First-principles data

orthorhombic Sc$_2$GaN$_3$ in Cmc2$_1$, (100) facet, 16.1 Å thick film | GGA-PBE | E$_{vac}$ − E$_{CBM}$ 1.89 eV
YCl3 in C2/m, sheet, 2 layers | PET-OMat-S+D3(BJ) (machine-learned potential) | cleavage energy 0.16 J/m²
cubic Nb$_3$Sn, neutral V$_{\mathrm{Sn}}$, 32-atom supercell | GGA-PBEsol | average displacement of first-nearest-neighbor atoms away from the defect site -0.038 Å | greatest distance moved by any host atom 0.038 Å
trigonal Ga$_3$AlP$_4$ in P3m1 | GGA-PBEsol | computed widest DOS gap near the Fermi level E$_F$ 1.419 eV | computed energy of the lowest unoccupied state relative to the highest occupied state 1.419 eV
zincblende BAs | GGA-PBEsol | volume per atom 13.7 Å3/atom; vs experiment: volume 13.63 Å³/atom (diffraction)
tetragonal YBaCuFeO$_5$ in P4mm | GGA-PBE (remark: doubtful) | average DOS within approximately ±0.4 eV of the Fermi level 0.243 states/eV per atom | spin polarization around the Fermi energy -15.14 %
In3Se2S in Cm, sheet, 1 layer | r²SCAN+D3(BJ) (remark: doubtful) | E$_{vac}$ − E$_{CBM}$ 4.20 eV
WMoSe4 in P-6m2, neutral Mo-on-W antisite, under +0.75% of biaxial strain in the (0001) plane, 24-atom cell | PBE+D3(BJ) | average displacement of first-nearest-neighbor atoms away from the defect site -0.003 Å | greatest distance moved by any host atom 0.006 Å
trigonal Ta$_2$TiC$_3$ in P$\bar{3}$m1, (10$\bar{1}$0) facet, 5.4 Å thick film | GGA-PBE | workfunction 4.44 eV
monoclinic Sn$_2$GeSi$_3$N$_8$ in Pm | PET-OMAD-S (machine-learned potential) | heat of formation -0.53 eV atom⁻¹
orthorhombic Ba$_2$GeSi in Amm2 | MACE-MPA-0 (machine-learned potential) | volume per atom 32.6 Å3/atom
monoclinic Pt$_2$Te$_3$ in C2/m, neutral Pt$_{\mathrm{i}}$, 30-atom supercell | GGA-PBEsol | average DOS within approximately ±0.4 eV of the Fermi level 0.337 states/eV per atom
orthorhombic TaWSi$_4$ in Cmmm, vanadium replacing tantalum, on 1 of 6 sublattice sites | GGA-PBEsol | lattice constant a 4.553 Å | b-axis length 7.943 Å | lattice parameter c 4.549 Å | average of the 10 shortest interatomic distances from the doping site 2.587 Å | volume change per atom -1.030 %
cubic Li$_2$S, (111) facet, 13.1 Å thick film | PET-MAD-S 1.6+D3(BJ) (machine-learned potential) | E$_{surf}$ 0.60 J/m²
monoclinic TiWAl$_6$ in C2/m, neutral Ti$_{\mathrm{Al}}$ (next to 8 Al, 2 Ti and 2 W), supercell size: 24 atoms, reference: pure elements | GGA-PBEsol | energy of formation 0.03 eV
diamond cubic Si in Fd$\bar{3}$m, (001) facet, 21.8 Å slab, dangling bonds saturated with H | r²SCAN | E$_{vac}$ − E$_{CBM}$ 3.94 eV
orthorhombic GeS in Pnma, sheet, 2 layers | LDA | E$_{vac}$ − E$_{CBM}$ 3.76 eV; vs experiment: GeS (Pnma): electron affinity 4.11 eV (photoemission ionisation energy minus band gap)
trigonal Mg$_3$P$_2$ in P$\bar{3}$m1 | LDA | computed E$_g$ 1.09 eV; vs experiment: Mg3P2 (Ia-3): band gap 1.6 eV (approximate value)
tetragonal Sr$_2$ZrTiO$_6$ in I4/m, (100) facet, 5.6 Å thick film | GGA-PBEsol | computed E$_g$ 3.59 eV
VF2 in P42/mnm | PW91 | magnetic moment per atom 1.00 μB per atom
monoclinic Ir$_3$Al$_4$ in C2/m | MACE-MPA-0 (machine-learned potential) | volume per atom 17.6 Å3/atom
B2 NiAl in Pm-3m, Ga substituting for Al, 6.25% Ga | LDA | average DOS within approximately ±0.4 eV of the Fermi level 0.418 states/eV per atom
trigonal MgZn$_5$O$_6$ in P3m1 | r²SCAN | computed widest DOS gap near the Fermi level E$_F$ 1.479 eV | computed energy of the lowest unoccupied state relative to the highest occupied state 1.479 eV
MnFePt6 in P4/mmm | GGA-PBE | average DOS within approximately ±0.4 eV of the Fermi level 0.896 states/eV per atom | spin polarization around the Fermi energy -6.53 % | maximum local spin moment 3.822 Bohr magnetons
trigonal Al$_6$As$_5$Sb in P3m1, neutral V$_{\mathrm{Al}}$ (site 4 of 6), 36-atom supercell | revPBE+D3(BJ) | total magnetic moment per cell 0.957 Bohr magnetons | maximum local spin moment 0.153 Bohr magnetons
orthorhombic Ta$_2$O$_5$ in Cmmm, (100) facet, 9.7 Å thick film | GGA-PBE | computed min. direct gap 2.325 eV; vs experiment: bulk Ta2O5 (Amm2): band gap 4.0 eV (powder, diffuse reflectance)
ZrNCl, Br$_{\mathrm{Cl}}$ in a sheet, on 1 of 8 sublattice sites | GGA-PBE | computed widest DOS gap near the Fermi level E$_F$ 1.879 eV | computed energy of the lowest unoccupied state relative to the highest occupied state 1.879 eV
monoclinic SnGeSb$_2$Te$_5$ in Cm, (010) facet, 12.2 Å thick film | HSE | computed E$_g$ 0.95 eV
rhombohedral Ga$_7$AsSb$_6$ in R3m, Se$_{\mathrm{Sb}}$ (site 2 of 6), 16.7% Se doping | GGA-PBE | average DOS within approximately ±0.4 eV of the Fermi level 0.158 states/eV per atom
monoclinic InScO$_3$ in C2/m, (100) facet, 11.6 Å thick film | GGA-PBE | computed min. direct gap 2.061 eV
monoclinic Hf$_4$SSe$_6$Te in Pm, neutral V$_{\mathrm{Se}}$ (site 2 of 6), supercell size: 24 atoms, reference: pure elements | PET-OMat-S+D3(BJ) (machine-learned potential) | energy of formation 3.68 eV
triclinic NbWS$_4$ in P1 | revPBE (remark: doubtful) | average DOS within approximately ±0.4 eV of the Fermi level 0.420 states/eV per atom